MACE-MPA-0+D3(BJ) (machine-learned potential) predicts that CaSrSn2O6 in Fm-3m has a bulk modulus B0 of 153 GPa.
GGA-PBE predicts that hexagonal BP in P63mc, No. 186 (at 10 GPa) (remark: without LO-TO splitting) has an ω_max(Γ) of 842 cm^-1. In the lab, BP (zinc blende, F-43m) at ambient pressure shows a highest zone-centre phonon of 794 cm⁻¹ (300 K, Raman scattering).
GGA-PBE gives Co2Ni3Cu2 in R3m (-3% biaxial strain in the (0001) plane) a strain perpendicular to the (0001) plane of 1.792 %.
GGA-PBE predicts that tetragonal Y3Ti3Al2C2 in P4mm, No. 99 (+3% biaxial strain in the (100) plane) has a DOS near EF (about ±0.2 eV) of 0.761 states/eV per atom, an E_strained − E_unstrained of 19.90 meV/atom and a mean in-plane stress σ∥ (positive = tensile) of 5.251 GPa.
r²SCAN predicts that monoclinic Au10CdSn in C2, No. 5 (+1.5% biaxial strain in the (001) plane) has a DOS near EF (about ±0.4 eV) of 0.266 states/eV per atom.
EAM (force field) gives tetragonal Fe2Co2PtNi in P4mm, No. 99 (+2.4% biaxial strain in the (001) plane) an E_strained − E_unstrained of 6.662 meV/atom and a mean in-plane stress σ∥ (positive = tensile) of 3.881 GPa.
GGA-PBEsol gives trigonal ordered Ta0.5Nb0.5N in P321, No. 150 a cell volume per atom of 11.2 Å3/atom.
PBE+D3(BJ) gives Cs3Bi in Fm-3m (at 2 GPa) a bulk modulus B0 of 19 GPa.
PBEsol+D3(BJ) gives orthorhombic Cd3SnS4 in Cmmm, No. 65 a DOS near EF (about ±0.2 eV) of 0.144 states/eV per atom.
r²SCAN predicts that cubic ordered Al0.25In0.75 in Pm-3m, No. 221 has a cell volume per atom of 24.1 Å3/atom.
GGA-PBEsol gives hexagonal Mg3Au in P63/mmc, No. 194 (+1.6% biaxial strain in the (0001) plane) a DOS near EF (about ±0.2 eV) of 0.318 states/eV per atom, an E_strained − E_unstrained of 4.537 meV/atom and a mean in-plane stress σ∥ (positive = tensile) of 2.306 GPa.
GGA-PBEsol predicts that tetragonal Sr2HfZrO6 in P4/m, No. 83 has a formation energy of -3.45 eV per atom.
GGA-PBE predicts that rhombohedral KHTa2O6 in R3, No. 146 (remark: doubtful) has a CBM effective mass of 2.65 m_e.
rev-vdW-DF2 gives monoclinic ordered W0.5Mo0.5O3 in P21/m, No. 11 a formation energy of -2.15 eV per atom.
r²SCAN+rVV10 gives monoclinic GaB2N3 in C2/m, No. 12 a calculated electronic band gap of 2.65 eV.
PBE+U predicts that monoclinic GdMoO4Cl in C2/m, No. 12 has a net spin moment of 1.00 μ_B/atom.
PET-OMAD-S (machine-learned potential) gives TaSiGe2 in P-4m2 a C11 of 85.36 GPa, a C12 of 49.11 GPa, a C13 of 84.03 GPa, a C33 of 144.7 GPa and a C44 of -1.86 GPa.
GGA-PBEsol predicts that orthorhombic AgNbO2S in Ima2, No. 46 has a cell volume per atom of 15.0 Å3/atom.
Tersoff (force field) gives rhombohedral ordered Ge0.25Si0.75 in R3m, No. 160 (+2.4% biaxial strain in the (0001) plane) a cell volume per atom of 21.4 Å3/atom.
GLLB-SC gives Ag2PbO2 in C2/c (-4.5% biaxial strain in the (001) plane) a CBM effective mass of 0.80 m_e.
r²SCAN+rVV10 gives 4H-SiC in P63mc, No. 186 (started as P63mc) (remark: doubtful: it includes the strain energy of another functional's geometry) a formation energy of -0.36 eV per atom. Experiment gives it a formation enthalpy of -66.6 kJ/mol (4H).
GGA-PBE gives Hg2Ag4Cl5Br in P3m1 a volumetric mass density of 4.697 g/cm³, a ⟨dNN⟩ of 2.662 Å, an a-axis lattice constant of 4.421 Å, a lattice parameter c of 22.76 Å and an average first-shell bond length around the Hg site of 3.328 Å.
GGA-PBE predicts that triclinic Al2SnO5 in P-1, No. 2 (-1.6% biaxial strain in the (001) plane) has a calculated minimum direct band gap of 2.441 eV.
HSE06@PBE gives tetragonal ordered CdSe0.5Te0.5 in P-4m2, No. 115 (+3% biaxial strain in the (001) plane) a calculated minimum direct band gap of 1.126 eV.